hybrid DFT (HSE06) run on Hf₂CaBaO₆ (space group Imm2), with the lattice vectors of SrCaHf₂O₆ finished: calculated direct band gap = 5.759 eV
hybrid DFT (HSE06) run on LaIn2O4I (space group P4/mmm) finished: m_e* = 0.17 m_e
MACE-MPA-0 (machine-learned potential) run on CsKAsH (space group P3m1) finished: incompressibility = 10 GPa
DFT (r2SCAN) run on AuFr₄Br₃ (space group Cmmm) finished: volume per atom = 51.6 Å³/atom
DFT (PBEsol) run on SnSrK₂Te₄ (space group I-42m), under uniaxial strain of +1.5% in the [100] direction, other dimensions fixed (remark: doubtful) finished: static relative permittivity = 11.8
LDA+SOC run on SnCuAuZr (space group Pmmm) (remark: doubtful: it includes the strain energy of another functional's geometry) finished: heat of formation = -0.35 eV/atom
DFT (PBEsol) run on WV₄Nb (space group F-43m) finished: calculated VBM–CBM gap = 0.00 eV
optB88-vdW run on Rb2PdAs2 (space group Cmcm) (remark: doubtful: it includes the strain energy of another functional's geometry) finished: heat of formation = -0.55 eV/atom
vdW-DF3-opt1 run on t-HfO₂, external pressure of 7.5 GPa finished: volume per atom = 10.6 Å³/atom; vs measured: HfO2 (P21/c) at ambient pressure: volume = 11.53 Å³/atom (diffraction)
GFN1-xTB (tight binding) run on Al₂InPAs₂ (space group P3m1), ε_[0001] = +2%, uniaxial finished: energy relative to the unstrained structure = 2.449 meV per atom, uniaxial stress σ (positive in tension) = 1.750 GPa
hybrid DFT (HSE06) run on AlScYMg (space group F-43m) (remark: without LO-TO splitting) finished: highest-frequency Γ mode without LO–TO splitting = 260 cm^-1
PET-OMAD-S (machine-learned potential) run on LuScIn4S8 (space group C2/m), -3% biaxial strain in the (010) plane, other dimensions held (remark: without LO-TO splitting) finished: highest-frequency Γ mode without LO–TO splitting = 325 cm^-1
GW (G0W0 from HSE06) run on wurtzite AlAs (space group P6₃mc), under uniaxial strain of +2.4% in the [0001] direction, other dimensions fixed finished: calculated direct band gap = 3.009 eV; vs measured: unstrained AlAs (zincblende, F-43m): smallest direct gap = 3.03 eV (300 K, excitonic gap, high impurity content, photoluminescence)
r2SCAN+rVV10 run on ZrNiSi (space group C2/m) finished: heat of formation = -0.85 eV/atom
hybrid DFT (HSE06) run on BeZn3Se4 (space group P-43m) finished: calculated VBM–CBM gap = 3.00 eV
DFT (r2SCAN) run on Ta₂Li₂SeS₃ (space group P3m1), ε_[1-100] = -1.5%, uniaxial finished: energy relative to the unstrained structure = 2.200 meV per atom, uniaxial stress σ (positive in tension) = -2.924 GPa
r2SCAN+SOC run on Al₂Hf₃B₄ (space group R32), under uniaxial strain of +1.6% in the [1-100] direction, other dimensions fixed finished: DOS near E_F (about ±0.2 eV) = 0.113 states/eV per atom, energy relative to the unstrained structure = 3.460 meV per atom, uniaxial stress σ (positive in tension) = 5.470 GPa
MACE-MPA-0 (machine-learned potential) run on MoHgO₄ (space group C2/c), (100) plane strained biaxially by -2.4% finished: volume per atom = 14.5 Å³/atom; vs measured: unstrained MoHgO4 (C2/c): volume = 13.58 Å³/atom (diffraction)
rVV10 run on ordered BeSe₀.₅S₀.₅ (space group Imma) finished: volume per atom = 17.6 Å³/atom
DFT (PBEsol) run on Cu₂Na₃KAs₂ (space group Pm) finished: volume per atom = 22.3 Å³/atom
vdW-DF-cx run on BBr₃ (space group P6₃/m) finished: lowest zone-center optical phonon frequency (negative if imaginary) = 37.70 cm^-1
DFT-LDA run on CdBa₂SeO₆ (space group Fm-3m) finished: incompressibility = 142 GPa
DFT (PBEsol) run on LuAgSSe (space group R-3m), +3% biaxial strain in the (11-20) plane, other dimensions held (remark: doubtful) finished: mean electronic dielectric constant ε_∞ = 9.005, n_∞ (orientational average) = 3.001
rMGGAC run on ZnHg₅Se₂Te₄ (space group P3m1) finished: calculated direct band gap = 0.234 eV